N12-SX run on CN₂OS₂ (space group P2₁2₁2₁) finished: theoretical band gap Eg = 3.16 eV
HSE06 run on CdTiO₃ (space group Pmc2₁) finished: theoretical band gap Eg = 3.82 eV [expt.: CdTiO3 (Pnma): band gap 2.8 eV (powder, diffuse reflectance)]